Li6YLuAs4 (space group C2/m), +2% biaxial strain in the (100) plane
functional: PET-OMat-S (machine-learned potential)
lowest optical phonon frequency at Γ (imaginary shown as negative): 76.71 cm⁻¹

InScCu$_{2}$O$_{2}$Te$_{2}$ (space group P4mm), at 10 GPa
functional: HSE06
atomic volume: 16 Å³/atom

CaIrO3-type magnesium metasilicate
functional: r2SCAN+D4
atomic volume: 8 Å³/atom
measured: MgSiO3 (Pbca): volume = 10.41 Å³/atom (diffraction)

lanthanum yttrium germanide (LaYGe$_{2}$) (space group Amm2)
functional: GGA-PBEsol
ΔE$_{f}$: -0.9 eV per atom